## monoclinic Zn3S2Se (space group #4), neutral vacancy on the sulfur sublattice (site 2 of 2), 24-atom supercell, referenced to the pure elements
PET-OMAD-S (machine-learned potential) results
energy of formation: 3.63 eV

## trigonal PdTeSe (space group #156)
PBE results
E_form: -0.31 eV atom⁻¹

## zeta′-Au5Sn, indium at the tin position, 1/4 substitution
PBEsol results
DOS near E_F (about ±0.4 eV): 0.292 states/eV per atom

## tetragonal Ga2AlPAs2 (space group #119), zinc at the aluminum position, 1/5 substitution
PBE+D3(BJ) results
calculated width of the largest electronic gap close to E_F: 1.313 eV
calculated energy separation between the highest filled and lowest empty states: 0.000 eV

## rhombohedral AgAl(11-20) surface (space group #166), 8.7-Å-thick slab
PET-MAD-S 1.6 (machine-learned potential) results
specific surface energy: 1.06 J m⁻²

## PdNiSi2 (space group Pmn21), (100) surface, 6.8 Å film
PBEsol results
DOS near E_F (about ±0.2 eV): 0.394 states/eV per atom

## orthorhombic NbW3Se8 (space group #25), neutral niobium antisite on the selenium site (site 2 of 4), 24-atom supercell, referenced to the pure elements
PET-MAD-S 1.6 (machine-learned potential) results
remark: doubtful: it includes the strain energy of another functional's geometry
energy of formation: 2.99 eV

## Ga2TeSe (space group P63mc)
r2SCAN+D3(BJ) results
calculated width of the largest electronic gap close to E_F: 0.904 eV
calculated energy separation between the highest filled and lowest empty states: 0.904 eV
experiment: GaTe0.5Se0.5 (alloy, monoclinic, C2/m): band gap 1.8 eV (nanostructure, photoluminescence)